Computed values

1. Hg3NBr3 in Pm, on the lattice of Hg3NI3: DFT-r2SCAN min. optical phonon freq. at Γ (imag. as negative) 16.13 cm-1
2. Ti2TaSi3 in Pmmm: DFT-r2SCAN theoretical band gap 0.00 eV
3. Y2C electride in R-3m, +0.8% biaxial strain in the (0001) plane: optB88-vdW mean atomic volume 23.0 Å3/atom [expt.: unstrained Y2C (R-3m): volume = 22.71 Å³/atom (diffraction)]
4. IrGa2 in Immm: DFT-HSE06 formation energy from the elements -0.46 eV/atom
5. ordered AlP0.5Sb0.5 in P3m1, +2% biaxial strain in the (0001) plane: mBJ+SOC theoretical band gap 0.61 eV
6. Y2ZrN3 in P-3m1: DFT-HSE06 density of states within about 0.2 eV of the Fermi energy 0.162 states/eV per atom, shear modulus (VRH average) 150.9 GPa, polycrystalline Young's modulus (Hill) 363.4 GPa, stiffness matrix element C11 401.2 GPa, stiffness matrix element C12 104.3 GPa, stiffness matrix element C13 104.7 GPa
7. α-SnS in Pnma, at 4 GPa: PET-OMAD-S (machine-learned potential) mean atomic volume 21.4 Å3/atom [expt.: SnS (Pnma) at ambient pressure: volume = 24.31 Å³/atom (diffraction)]
8. 1T-VSe2 in P-3m1: DFT-PBEsol density of states within about 0.2 eV of the Fermi energy 0.617 states/eV per atom, mean Fermi velocity ⟨vF⟩ 2.959 10⁵ m/s, spin polarization near EF 1.65 %, max. atomic spin moment ms 0.586 μB
9. SrMg2O3 in Immm: DFT-r2SCAN (remark: without LO-TO splitting) maximum zone-center phonon frequency (no LO-TO splitting) 564 cm-1
10. VNbO5 in P4/nmm: PBEsol+U+D3(BJ)-ATM incompressibility 63 GPa
11. ZrNiSb in P63mc: DFT-r2SCAN density ρ 8.188 g cm⁻³, mean NN distance 2.642 Å, lattice constant a 4.360 Å, c-axis lattice parameter 6.693 Å, avg. NN distance at the Zr site (14 neighbors) 3.096 Å
12. BaTaO3 in P4/mmm: DFT-HSE06 density of states within about 0.4 eV of the Fermi energy 0.204 states/eV per atom
13. Mg2PbSiSb4 in I-4, -0.8% biaxial strain in the (001) plane: DFT-PBEsol (remark: without LO-TO splitting) maximum zone-center phonon frequency (no LO-TO splitting) 327 cm-1
14. CuAg in Pmmn: DFT (LDA) mean atomic volume 13.7 Å3/atom
15. Cu6SiO8 in F-43m: DFT-r2SCAN mean atomic volume 14.3 Å3/atom
16. Y3IrNi2 in P4/mmm: DFT-PBEsol formation energy from the elements -0.49 eV/atom